| crystal | symmetry | case | method | remark | highest phonon wavenumber at q = 0 (without LO–TO splitting) [cm^-1] | observed |
|---|---|---|---|---|---|---|
| Ca2ScNbO6 (calcium scandium niobium oxide) | R-3, rhombohedral | - | r²SCAN | without LO-TO splitting | 815 | - |
| Rb3SbTe3 | R3m | on the lattice of Cs3SbTe3 | r²SCAN | without LO-TO splitting | 165 | - |
| TlCdPCl6 | P312, trigonal | - | r²SCAN | without LO-TO splitting | 288 | - |
| MgHfIr2 intermetallic | Fm-3m, cubic | - | GGA-PBEsol | without LO-TO splitting | 312 | - |
| Ca2La4Sn2AsN | I4/mmm, tetragonal | - | HISS | without LO-TO splitting | 377 | - |
| Si7C | Pmm2, orthorhombic | -1.2% axial strain in the [010] direction | r²SCAN | without LO-TO splitting | 710 | - |
| MoRh6Si | P4/mmm | - | PET-OMAD-S (machine-learned potential) | without LO-TO splitting | 261 | - |
| BaAlGaPo4 | I222 | - | PET-MAD-S 1.6+D3(BJ) (machine-learned potential) | without LO-TO splitting | 305 | - |
| PtNi7 | Fm-3m | - | r²SCAN | without LO-TO splitting | 299 | - |
| AgCNS | Pnnm, orthorhombic | biaxially strained by -0.75% in the (001) plane | r²SCAN | without LO-TO splitting | 2177 | unstrained AgCNS (C2/c): highest zone-centre phonon 2150 cm⁻¹ (powder, Raman) |
| N2S3O | Cc, monoclinic | under an applied pressure of 8 GPa | PBEsol+D3 | without LO-TO splitting | 1025 | - |
| Ge4C | R3m | +2% biaxial strain in the (0001) plane | PET-OMat-S (machine-learned potential) | without LO-TO splitting | 598 | - |
| LiCu2SbS4 | I-42m, tetragonal | - | HSE | without LO-TO splitting | 368 | - |
| HfZrSnC | P-3m1 | - | HSE | without LO-TO splitting | 593 | - |
| Ta2NbV3Mn6 | Cmmm | +2% biaxial strain in the (010) plane | GGA-PBEsol | without LO-TO splitting | 331 | - |
| WOCl4 | I4 | -1% biaxial strain in the (001) plane | r2SCAN+rVV10 | without LO-TO splitting | 825 | - |